tetragonal scandium chromium carbide ScCr4C4 (space group #87), under an applied pressure of 6 GPa by DFT (r2SCAN) => volume 10.0 Å3/atom
monoclinic ordered CsPbI0.75Cl2.25 (space group #6) by PET-OMat-S (machine-learned potential) => volume 39.2 Å3/atom
SnPt3S4Se4 (space group P3m1), at 0.5 GPa by SCAN+rVV10 => volume 20.8 Å3/atom
tetragonal Mn-Fe-Pt-Ni compound Mn3Fe3Pt2Ni2 (space group #99) by DFT-PBEsol => volume 12.2 Å3/atom
monoclinic rubidium lanthanum bismuth sulfide Rb2LaBiS4 (space group #10), under an applied pressure of 1 GPa by DFT (r2SCAN) => volume 29.2 Å3/atom
tetragonal europium diselenide (space group #139) by DFT (r2SCAN) => volume 24.7 Å3/atom
TaIr3 (space group Pmmn) by hybrid DFT (HSE06) => volume 14.7 Å3/atom; vs measured: TaIr3 (Pm-3m): volume 14.70 Å³/atom (diffraction)
orthorhombic cesium yttrium mercury selenide CsYHgSe3 (space group #63), +1.5% uniaxial strain parallel to [010] by DFT-PBEsol => volume 30.8 Å3/atom; vs measured: unstrained CsYHgSe3 (Cmcm): volume 30.65 Å³/atom (153 K, diffraction)
A15 Mo3Al, under biaxial strain of +0.75% in the (111) plane by DFT-PBEsol => volume 15.0 Å3/atom
C6H2B2Cl2Se4 (space group P-1), -1% biaxial strain in the (001) plane by PET-OMAD-S+D3(BJ) (machine-learned potential) => volume 17.2 Å3/atom
cubic neon (space group #225) by rVV10 (remark: doubtful: two programs disagree under rVV10) => volume 18.1 Å3/atom
orthorhombic Ir-Cu-Zn compound IrCuZn6 (space group #25) by hybrid DFT (HSE06) => volume 13.9 Å3/atom